At the PBEsol+DMFT level, BaMn2PAs (I4mm) shows a largest lasting moment of a d shell in the paramagnet of 1.815 μB and a largest instantaneous moment of a d shell of 2.561 μB. According to PBEsol, CsNaCd2Sb2 (P-3m1) (+1.5% uniaxial strain along [1-100]) has a density of states within about 0.2 eV of the Fermi level of 0.077 states/eV per atom, an energy relative to the unstrained cell of 0.982 meV/atom and a uniaxial stress, positive in tension of 0.717 GPa. According to MACE-MPA-0 (machine-learned potential), sulvanite-type VCu3Se4 (initially P-43m) has a formation energy of -0.49 eV per atom. According to PBEsol, MoAu4 (C2/m) (+2% biaxial strain in the (010) plane) has a lattice constant a of 9.193 Å, a lattice constant b of 3.963 Å, a lattice constant c of 6.487 Å, a density of 17.47 g/cm³, a mean distance to the nearest neighbour of 2.806 Å and a shortest distance from Mo to its first shell of neighbours of 2.845 Å. According to SevenNet-0 (machine-learned potential), TiZn2Ag4GeTe8 (C2) has a volume of 31.7 Å³ per atom. According to DD-RSH-CAM, C9H8ClNO3 (P-1) has a calculated band gap of 6.33 eV. According to PET-OMAD-S (machine-learned potential), GaZr5HfSb2 (Amm2) ((001) biaxial strain, ε = -3%) has a volume of 20.6 Å³ per atom. According to PET-OMat-S (machine-learned potential), Cs2NaYbCl6 (Fm-3m) (+2.4% biaxial strain in the (001) plane) has an energy relative to the unstrained cell of 3.564 meV/atom and a mean in-plane stress, positive in tension of 0.700 GPa. At the r²SCAN level, Zn3Se2Te (P31m) shows a mean electron effective mass of 0.13 electron masses. At the LDA level, Ti2Se (P63/mmc) shows a volume of 16.5 Å³ per atom. In experiments on Ti2Se (Pnnm), the volume is 16.46 Å³/atom (diffraction). According to r²SCAN, Ni6Pt4YLa (Immm) (antiferromagnetic order between adjacent (010) planes) has a density of states within about 0.4 eV of the Fermi level of 0.820 states/eV per atom and a largest spin moment on one atom of 0.590 μB. According to PET-OMAD-S+D3(BJ) (machine-learned potential), Te (P41) (remark: doubtful: it relaxed to a cell whose proportions differ from the given one's by over 8%) has a volume of 28.4 Å³ per atom. In the lab, Te (P3221) shows a volume of 33.77 Å³/atom (diffraction). According to MACE-MPA-0 (machine-learned potential), W8Nb (I4/mmm) ((001) biaxial strain, ε = -3%) has an energy relative to the unstrained cell of 61.13 meV/atom and a mean in-plane stress, positive in tension of -20.57 GPa. According to r²SCAN, Sn2NiSrGe (I4mm) has a lattice constant a of 4.621 Å, a lattice constant c of 10.58 Å, a density of 6.708 g/cm³ and a mean distance to the nearest neighbour of 2.623 Å. According to r²SCAN, Ga3AlP2As2 (Cm) has a volume of 21.5 Å³ per atom. According to SOGGA, Sr2SiGeH12 (R-3m) (+1.2% biaxial strain in the (0001) plane) has a mean electron effective mass of 0.29 electron masses. At the LDA level, VZr2SSe5 (P3m1) (remark: doubtful: it includes the strain energy of another functional's geometry) shows a formation energy of -1.17 eV per atom. At the r²SCAN level, Al2STe2 (Imm2) shows a density of 3.827 g/cm³, a mean distance to the nearest neighbour of 2.378 Å, a lattice constant a of 4.144 Å, a lattice constant b of 12.06 Å, a lattice constant c of 5.924 Å and a mean distance from the Al site to its first shell of neighbours of 2.197 Å. According to LDA, orthorhombic BaSi2 has a calculated smallest direct gap of 0.902 eV. When BaSi2 (Pnma) is measured, the smallest direct gap is 1.39 eV (film, 500 nm, 295 K, direct absorption edge from photocurrent spectrum). According to LDA, CrW2Se4Te2 (P3m1) has a hole mass (harmonic mean over directions) of 1.602 m_e. According to PBE0, SnTiBa2O6 (P4/mmm) (fixed Ba2ZrSnO6 cell) has a calculated smallest direct gap of 3.749 eV. According to HSE06+D3(BJ), C12H12Cl4N2Ni (P-1) (remark: doubtful: it includes the strain energy of another functional's geometry) has a formation energy of -0.23 eV per atom. At the PBEsol level, GaHg2PtGd4 (Pmmm) (uniaxial [010] strain of -2.25%, laterally clamped) shows a mean distance to the nearest neighbour of 3.053 Å, a shortest distance from Gd to its first shell of neighbours of 3.004 Å and a longest distance from Gd to its first shell of neighbours of 3.602 Å. According to rVV10, C6H14F2N2O10Sn2 (P-1) (at 2 GPa) has a calculated band gap of 2.71 eV. At the TM level, Ti6CrSb2 (Amm2) shows a density of states within about 0.2 eV of the Fermi level of 1.068 states/eV per atom. At the PBEsol+DMFT level, Pd9Fe2Hf (P4/mmm) ((110) biaxial strain, ε = +1%) shows a largest lasting moment of a d shell in the paramagnet of 3.026 μB and a largest instantaneous moment of a d shell of 3.131 μB. At the MACE-MPA-0 (machine-learned potential) level, ScYO3 (R-3) shows a lowest optical phonon at the zone centre (negative if imaginary) of 116.2 cm⁻¹. According to rVV10, C6Br6 (P21/c) has a volume of 21.2 Å³ per atom. At the DD-r2SCANH level, SiI3 (R-3) shows a calculated band gap of 4.99 eV. According to HISS+SOC, Pd6AuCu (P4/mmm) has a volume of 14.9 Å³ per atom. At the HSE06+D3(BJ) level, Tl2O (R-3m) shows a calculated smallest direct gap of 1.207 eV. According to PET-OMat-S (machine-learned potential), MgPb4S2Se3 (R-3m) has an elastic constant C44 of 35.51 GPa, a Poisson's ratio (Hill average) of 0.294, a longitudinal speed of sound in a polycrystal of 3.397 km/s, a transverse speed of sound in a polycrystal of 1.836 km/s and an elastic Debye temperature of 203.5 K.